First-principles data

Calculations on a sheet of Pt3Se4Te2 with PBE yield a calculated band-gap energy of 0.00 eV.
With SCAN, we obtain for Ta3W3N4 [P4mm] (uniaxially strained by +0.5% along [110]) a density of states within about 0.2 eV of the Fermi energy of 0.275 states/eV per atom.
Calculations on MoWN2 [Pmm2] with PET-OMat-S (machine-learned potential) yield a bulk elastic modulus of 353 GPa.
Experimentally, ZnSnO3 (R-3) has an optical gap of 3.7 eV (at an unstated temperature, by optical absorption). Calculations on ZnSnO3 [C2/m] with HSE06@PBE yield a calculated band-gap energy of 2.33 eV.
Calculations on Li2VSe2 [P-4m2] with LDA yield a density of states within about 0.2 eV of the Fermi energy of 0.536 states/eV per atom, a spin polarisation in the vicinity of the Fermi level of 79.09 % and a max. atomic spin moment ms of 2.322 Bohr magnetons.
Calculations on Ru2GeSi [P4/mmm] with PET-OMat-S (machine-learned potential) yield an E_form of -0.39 eV per atom.
Calculations on Li2AuP [P63/mmc] (+2.4% biaxial strain in (0001), no Poisson relaxation) with PBE yield a density of states within about 0.2 eV of the Fermi energy of 0.073 states/eV per atom.
Calculations on CdHgBeTe3 [P3m1] (uniaxially strained by -0.75% along [1-100]) with PBE yield an average electron effective mass of 0.05 m_e.
With r2SCAN+rVV10, we obtain for SnSi2Ge3 [Cc] (-0.75% biaxial strain in the (001) plane) a calculated band-gap energy of 0.58 eV.
Calculations on Co3NiSi8 [Pm-3m] with WC yield a calculated band-gap energy of 0.00 eV.
Calculations on a sheet of AlGa5Se6 (+0.75% equibiaxial in-plane strain) with HSE06@PBE (remark: doubtful) yield an IP of 6.20 eV.
In the lab, WN (P-6m2) shows a volume of 10.23 Å³/atom (diffraction). With LDA, we obtain for delta-WN [P-6m2] a volume per atom of 9.9 Å³ per atom.
With SevenNet-l3i5+D3(BJ) (machine-learned potential), we obtain for Mg2GeSnO6 [Cc] an E_form of -2.06 eV per atom.
Measurements on unstrained TiO2 (I41/amd) find a volume of 11.37 Å³/atom (298 K, diffraction). With GFN1-xTB (tight binding), we obtain for anatase TiO2 (biaxial ε∥ = -1.5%, (001) plane) a volume per atom of 10.1 Å³ per atom.
Calculations on NbWC [P3m1] with SevenNet-l3i5 (machine-learned potential) yield a lowest ω_opt(Γ) (< 0 if imaginary) of 123.9 cm-1.
Calculations on TaMo [R-3m] (biaxial ε∥ = +3%, (0001) plane) with rev-vdW-DF2 (remark: doubtful) yield a total energy per atom referenced to zero strain of 29.63 meV/atom.
Calculations on Si2GeO6 [C222] (+2.25% biaxial strain in (001), no Poisson relaxation) with HSE06@PBE yield a calculated band-gap energy of 6.26 eV.
Calculations on InGaNAs [P3m1] with PBEsol yield a ρ of 6.039 g/cm^3, an avg. NN distance rNN of 2.131 Å, a unit-cell edge length a of 3.746 Å, a unit cell dimension c of 6.188 Å and an average distance from the N site to its 4 nearest neighbors of 2.170 Å.
With LDA, we obtain for Sc2LaAlO6 [R3] (in the Sc2InAlO6 lattice) a calculated smallest direct gap of 4.403 eV.
With PET-MAD-S 1.6 (machine-learned potential), we obtain for a sheet of SiSSe (in the GeSSe lattice) a lowest ω_opt(Γ) (< 0 if imaginary) of 164.0 cm-1.
With r2SCAN, we obtain for Sr2AlTaO6 [C2/m] (+3% axial strain along [010] at fixed cross-section) a calculated smallest direct gap of 4.007 eV.
Calculations on MnCoF4 [Cmm2] (uniaxially strained by -1.6% along [010]) with MACE-MPA-0 (machine-learned potential) yield a total energy per atom referenced to zero strain of 1.443 meV/atom and a uniaxial stress (+ tensile, − compressive) of -2.191 GPa.
Calculations on 4H-BaSrMn2O6 (biaxial ε∥ = +3%, (0001) plane) with PBEsol (remark: not the ground state) yield an ε⊥ (normal to the (0001) plane) of -1.447 %.
Calculations on TiSiC2 [R3m] with optB88-vdW yield an E_form of -0.20 eV per atom.